As measured, Fe (Im-3m) has a density of 7.9 g/cm³ (bcc, 298 K). PBE predicts that alpha-Fe (remark: doubtful) has a crystal density of 8.177 g/cc. Experiment gives CoFe (Pm-3m) a bulk modulus of 188 GPa (300 K). r²SCAN predicts that B2 CoFe (Pm-3m, no. 221) has a bulk modulus K of 197 GPa.